Calculated properties

BiMg2O4 (Fd-3m) by r2SCAN => heat of formation -2.11 eV atom⁻¹
Hf6Zr3N (Cmc21) by r2SCAN => K0 117 GPa
gamma-Nb4N3 (I4/mmm) by r²SCAN, harmonic => maximum phonon frequency (r2SCAN) 606 cm⁻¹, lowest r2SCAN vibrational frequency among modes that double the unit cell (negative for an imaginary mode) 111 cm⁻¹, r2SCAN first phonon gap ω_top/ω_bottom (no gap = 1) 1.7, harmonic ρc_v(298 K) from r2SCAN 2.758 MJ/(m³·K)
KSrNb2O6F (Imma) by r2SCAN => mean atomic volume 13.8 A^3/atom [experiment: KSrNb2O6F (Immm): volume = 15.00 Å³/atom (298 K, diffraction)]
BiTa7O19 (P-6c2) by r²SCAN+rVV10 => density 8.84 g cm⁻³, energy above the convex hull of competing phases -9 meV per atom, cohesive energy 7.26 eV atom⁻¹
Ca2La2MgTi3O12 (P-1) by r²SCAN+rVV10 => heat of formation -3.56 eV atom⁻¹
La4ScTe5 (R-3m) by r²SCAN+rVV10 => shear modulus μ 25 GPa, Young's modulus (Y) 67 GPa
rock-salt tin arsenide by r2SCAN => mean atomic volume 23.8 A^3/atom